ZrGeSi4N8 in Pm, monoclinic, +1% strain applied along the [001] axis | HSE06@PBE | computed band gap Eg: 3.85 eV
NiCoHfSi2 in I-4m2, tetragonal, +1.5% strain applied along the [001] axis | DFT (PBE) | cell volume per atom: 13.6 Å^3/atom
hcp Ru in P63/mmc, +3% biaxial strain in the (10-10) plane | EAM (force field) | minimum optical phonon frequency ω_min at the Γ point (imaginary modes negative): 186.1 cm^-1
C54-TiSi2, -1.2% strain applied along the [100] axis | PET-OMAD-S (machine-learned potential) | cell volume per atom: 13.7 Å^3/atom [experimental value: unstrained TiSi2 (Fddd): volume 14.14 Å³/atom (diffraction)]